According to GGA-PBE, MnZnOS in P3m1 has a K_0 of 84 GPa. At the GGA-PBEsol level, rocksalt GaN in Fm3̄m shows a K_0 of 232 GPa. Experiment gives it a bulk modulus of 208 GPa (NaCl type, bulk material, high-pressure phase, high-pressure X-ray diffraction). At the PET-OMAD-S (machine-learned potential) level, HfSF2 in P4/mmm shows a K_0 of 100 GPa. According to PET-OMat-S (machine-learned potential), Zr₃Ge₃N₈ in R3 has a K_0 of 116 GPa. At the MACE-MPA-0+D3(BJ) (machine-learned potential) level, GaAgCl₄ in C2/m shows a K_0 of 18 GPa. At the PET-MAD-S 1.6 (machine-learned potential) level, face-centered cubic Pd shows a K_0 of 174 GPa. Experimentally, it has a bulk modulus of 180.8 GPa (300 K). According to PET-OMat-S (machine-learned potential), AlLi₅N₂Te in P4/mmm has a K_0 of 39 GPa. According to GGA-PBEsol, CdTe in I-4m2 (on the lattice of MnTe) has a K_0 of 86 GPa. Measurements on unstrained CdTe (zincblende, F-43m) find a bulk modulus of 42.4 GPa. At the MACE-MPA-0 (machine-learned potential) level, SiNbN₂ in P3m1 shows a K_0 of 231 GPa. According to GFN1-xTB (tight binding), ScIn₅N₆ in P31m has a K_0 of 80 GPa. According to MEAM (force field), Co5Pd in Amm2 has a K_0 of 237 GPa. At the GGA-PBEsol level, BiTaK₂O₆ in Fm3̄m shows a K_0 of 152 GPa. According to Stillinger-Weber (force field), Cd3HgZnSe5 in Cc has a K_0 of 56 GPa. According to PET-OMat-S (machine-learned potential), MnBaGe₂ in I4/mmm has a K_0 of 40 GPa. According to SevenNet-0 (machine-learned potential), NbVLi₂O₆ in Amm2 has a K_0 of 61 GPa. According to PBE+D3, rhombohedral Sb₂Se₃ has a K_0 of 33 GPa. When Sb2Se3 (Pnma) is measured, the bulk modulus is 30 GPa (powder, pressure-volume equation of state).